Compound & Symmetry & System & Method & Remark & Result & experiment \\
\hline
Ag₃Cu₃Sn₂ & Pm & [100] axis strained uniaxially by +2% & PBEsol & doubtful: the k-mesh, or the interpolation on it, may be too coarse & density of states within about 0.2 eV of the Fermi level 0.267 states/eV per atom & - \\
Co₂O₆PbTi & R3 & - & PBEsol & - & density of states within about 0.2 eV of the Fermi level 0.767 states/eV per atom; largest spin moment on one atom 2.328 μB & - \\
ZrSiC2 & P63mc & - & HSE06@PBE & - & calculated band gap 1.31 eV & - \\
NiSi₄Ti & P4/mmm & - & MACE-MPA-0 (machine-learned potential) & - & lowest optical phonon at the zone centre (negative if imaginary) 183.5 cm⁻¹ & - \\
silver plumbite & C2/c & -1.5% isotropic strain within the (001) plane & PBE & - & mean electron mass 0.54 electron masses & - \\
Sc2Ge2O5 & P-3m1 & - & rev-vdW-DF2 & doubtful & hole mass (harmonic mean over directions) 1.857 m_e & - \\
VWSe4 & P-6m2 & - & PBE & doubtful: it includes the strain energy of another functional's geometry & energy of formation -0.61 eV per atom & - \\
ilmenite-type zinc metagermanate & - & [11̄00] axis strained uniaxially by +1% & rigid-ion Morse (force field) & - & volume 9.8 Å³ per atom & - \\
ordered Cd₀.₅Hg₀.₅Te & P3m1 & [11̄00] axis strained uniaxially by +1.2% & PBE & - & lattice constant a 4.726 Å; lattice constant c 7.671 Å; density 6.416 g/cm³; mean distance to the nearest neighbour 2.876 Å; shortest distance from Te to its first shell of neighbours 2.872 Å; longest distance from Te to its first shell of neighbours 2.888 Å & - \\
FeNiSn₂ & P6/mmm & P = 12 GPa & PBE & - & calculated band gap 0.00 eV & - \\
stannite-type Cu₂GeHgS₄ & - & - & PBEsol & - & density 5.626 g/cm³; mean distance to the nearest neighbour 2.301 Å; lattice constant a 5.461 Å; lattice constant c 10.46 Å; mean distance from the Hg site to its 4 nearest neighbours 2.546 Å & density = 5.53 g/cm³ (stannite, 300 K, X-ray), a = 5.48, c = 10.532 Å (powder X-ray diffraction) \\
In2SeS & - & sheet, -1.2% biaxial strain in its plane & HSE06@PBE & - & calculated band gap 2.75 eV & - \\
B3 aluminum arsenide & - & +1.5% isotropic strain within the (001) plane & PET-OMat-S (machine-learned potential) & - & volume 23.9 Å³ per atom & unstrained AlAs (F-43m): volume = 22.67 Å³/atom (diffraction) \\
Pt2Mo-type Ni₂V & - & -0.5% isotropic strain within the (100) plane & r²SCAN & doubtful: the average over energy may be far from the value at the Fermi level itself, and can even change the other way & density of states within about 0.2 eV of the Fermi level 0.837 states/eV per atom & - \\
ordered Ge₀.₅Si₀.₅O₂ & F4̄3m & - & PBEsol & - & energy of formation -2.10 eV per atom & - \\
ordered Si₀.₅Ge₀.₅ & Imm2 & in the SiSn lattice & PBE & - & mean distance to the nearest neighbour 2.575 Å; mean distance from the Ge site to its 4 nearest neighbours 2.651 Å & - \\
C₂Ge₂NbSi₃ & P3m1 & - & PET-MAD-S 1.6 (machine-learned potential) & - & energy of formation 0.30 eV per atom & - \\
Ba3SrO4 & Pm-3m & +4.5% uniaxial strain along [001] & PBE & doubtful & energy relative to the unstrained cell 10.43 meV/atom & - \\
Mo2SeS3 & - & sheet, +1.6% uniaxial strain along a shortest lattice vector & Stillinger-Weber (force field) & - & energy relative to the unstrained cell 2.190 meV/atom; uniaxial stress, positive in tension 1.496 N/m & - \\
Cl₈InTa & P2 & - & PBEsol & doubtful & mean electron mass 2.16 electron masses & - \\
spinel MgIn2O4 & Fd-3m & - & PBE & - & density 5.696 g/cm³; mean distance to the nearest neighbour 2.096 Å; lattice constant a 9.051 Å; mean distance from the Mg site to its 4 nearest neighbours 2.049 Å & a = 8.81 Å (spinel, inverse spinel) \\
trigonal Te & P3121 & - & PBE+D3(BJ) & - & volume 32.1 Å³ per atom & volume = 33.77 Å³/atom (diffraction) \\
anduoite (ruthenium diarsenide) & - & +1.5% [010] uniaxial strain, lateral dimensions fixed & PBE & without LO-TO splitting & top optical phonon 284 cm⁻¹ & - \\
HfGe2SiO8 & Pm & - & PBE & doubtful: it includes the strain energy of another functional's geometry & energy of formation -2.26 eV per atom & - \\